Computed values

| compound | space group | case | method | remark | theoretical electronic band gap [eV] | observed |
|---|---|---|---|---|---|---|
| Ca₂La₄PdPt₅ | I4/mmm, tetragonal | - | HISS | - | 0.00 | - |
| LaAuSi | P6₃mc, hexagonal | - | HISS+SOC | doubtful | 0.00 | - |
| CsInBr₂ | R3̄m, rhombohedral | +2.25% biaxial strain parallel to (0001) | rev-vdW-DF2 | - | 2.42 | - |
| V2O5 | Pmmn | on the lattice of Ta2O5 | DD-r²SCANH | - | 2.32 | unstrained V2O5 (orthorhombic alpha-V2O5, Pmmn): optical gap = 2.47 eV (powder, UV-Vis absorption) |
| MgO2 | Pa-3 | - | GW (G0W0 from HSE06) | - | 8.50 | MgO2 (Pa-3): optical gap = 4.41 eV (nanostructure, UV-Vis absorption) |
| HfSnS₂Te₂ | P3m1, trigonal | +2% strain applied along the [112̄0] axis | HSE06+D3(BJ) | - | 0.00 | - |
| Cr₄N | Cmmm, orthorhombic | at a pressure of 5 GPa | DFT-LDA | - | 0.00 | - |
| MoPt₂ | Immm, orthorhombic | -1.5% strain applied along the [100] axis | HSE06 hybrid DFT | - | 0.00 | - |